DFT results

C28H22O2S4 [P21/c], at 1.5 GPa
functional: RS-DDH
theoretical E_g^dir: 2.081 eV

Ti3Ru2Cu [I4/mmm], I4/mmm order with 67% unlike pairs
functional: rSCAN
electronic density of states near the Fermi level (within about 0.4 eV): 0.649 states/eV per atom

ZrSnS2Se2 [Cm], +3% biaxial strain in the (010) plane
functional: DFT-PBEsol
theoretical band gap E_g: 0.00 eV

HfZrPtTe6 [Cm]
functional: r2SCAN+rVV10
formation energy per atom: -0.76 eV/atom

AgAlO2 [R3m]
functional: vdW-DF2
volume per atom: 13.7 Å^3/atom
expt.: AgAlO2 (P63/mmc): volume = 11.09 Å³/atom (diffraction)

NiCo4Ge2 [R-3m], +0.75% biaxial strain in the (0001) plane
functional: HISS
magnetic moment: 1.06 Bohr magnetons per atom

LaZnGa [Imma]
functional: rev-vdW-DF2
remark: doubtful: it includes the strain energy of another functional's geometry
formation energy per atom: -0.48 eV/atom

MgWMn2B4 [Pmmm]
functional: rev-vdW-DF2
theoretical band gap E_g: 0.00 eV

TiCuB [P-3m1], (0001) plane strained biaxially by -1.5%
functional: DFT (r2SCAN)
length of lattice vector a: 2.941 Å
lattice parameter c: 9.109 Å
ρ: 5.949 g/cm^3
mean nearest-neighbour distance: 2.167 Å
smallest first-neighbour distance of boron: 1.698 Å
maximum first-shell bond length around boron: 1.698 Å

BaZnSb2 [I4/mmm]
functional: DFT (r2SCAN)
volume per atom: 30.4 Å^3/atom

SrAuAg [C2/m]
functional: SevenNet-l3i5 (machine-learned potential)
formation energy per atom: -0.53 eV/atom

NdAgSeTe [R-3m]
functional: MACE-MPA-0+D3(BJ) (machine-learned potential)
C11: 72.05 GPa
C12: 53.49 GPa
C13: 41.25 GPa
C33: 64.54 GPa
C44: -44.84 GPa

Sc2Pd4ZnIn [C2/m], ordered, space group C2/m
functional: DFT-PBEsol
volume per atom: 16.3 Å^3/atom

SrAl2ZrO6 [R32]
functional: DFT (LDA)
volume per atom: 9.9 Å^3/atom

YbCu2 [Fd-3m]
functional: TPSS
remark: 4f levels left out
theoretical band gap E_g: 0.00 eV

Ga2SeTe2 [Imm2]
functional: DFT-PBEsol
theoretical band gap E_g: 0.94 eV
expt.: Ga2SeTe2 (defect zincblende with ordered vacancy planes, F-43m): band gap = 1.22 eV (optical transmission and reflectance)

vacancy-ordered double perovskite Rb2SeBr6 [Fm-3m], at 4 GPa
functional: hybrid DFT (HSE06)
length of lattice vector a: 10.07 Å
ρ: 4.741 g/cm^3
mean nearest-neighbour distance: 2.755 Å
smallest first-neighbour distance of rubidium: 3.561 Å
maximum first-shell bond length around rubidium: 3.561 Å
relative volume variation: -17.89 %

Ti6Y2N [P-3m1], at 1.5 GPa
functional: hybrid DFT (HSE06)
volume per atom: 18.5 Å^3/atom

NiV2Ge2 [C2/m]
functional: DFT (r2SCAN)
remark: doubtful: the average over energy may be far from the value at the Fermi level itself, and can even change the other way
electronic density of states near the Fermi level (within about 0.2 eV): 0.657 states/eV per atom

OsCl4 [Cmmm], +2% biaxial strain in the (001) plane
functional: HSE06+D3
maximum first-shell bond length around chlorine: 2.376 Å
strain component in the direction normal to (001): -0.154 %

AgCuInGaSe4 [I-4], (100) plane strained biaxially by +3%
functional: SOGGA
volume per atom: 24.3 Å^3/atom

Pt3Ag2Cu2 [C2/m]
functional: DFT-PBEsol
ρ: 15.22 g/cm^3
mean nearest-neighbour distance: 2.632 Å
length of lattice vector a: 8.815 Å
b-axis length: 3.897 Å
lattice parameter c: 5.920 Å
β (conventional cell): 95.39 deg

Ta4RhIn [I422]
functional: hybrid DFT (HSE06)
electronic density of states near the Fermi level (within about 0.2 eV): 0.717 states/eV per atom

NaAu3ZrTe4 [P-42m], (100) plane strained biaxially by -3.6%
functional: hybrid DFT (HSE06)
volume per atom: 29.7 Å^3/atom

Ba3HfTiMnO9 [P3m1]
functional: mBJ
theoretical band gap E_g: 2.53 eV

NaScAg2Cl6 [R3], at 1.5 GPa
functional: optPBE-vdW
reciprocal of the direction-averaged inverse hole effective mass: 3.896 m0

NaCrHfTe4 [Cm]
functional: SevenNet-0 (machine-learned potential)
volume per atom: 31.5 Å^3/atom

RuNi2Si4 [R-3m]
functional: DFT (r2SCAN)
bulk modulus B_0: 181 GPa

RbKCdO2 [I4mm], +1.5% biaxial strain in the (001) plane
functional: hybrid DFT (HSE06)
onset of the high-absorption region (α ≥ 10/μm): 4.216 eV
R(589 nm): 7.706 %
RI at 589 nm: 1.769
k at 589 nm: 0.000
RI at 193 nm: 1.715
k at 193 nm: 1.196

C4H10Se [P21], at 4 GPa
functional: PET-OMAD-S+D3(BJ) (machine-learned potential)
lowest zone-centre optic mode frequency (negative when imaginary): 67.40 cm⁻¹

Hg2Zn3S2Te3 [R3m], +3% [1-100] uniaxial strain, lateral dimensions fixed
functional: N12
elastic strain energy: 4.100 meV atom⁻¹
uniaxial tensile stress (negative in compression): 1.679 GPa

Sr3PbCu2O6 [P-1], P-1 ordering, 44% unlike pairs
functional: hybrid DFT (HSE06)
formation energy per atom: -1.72 eV/atom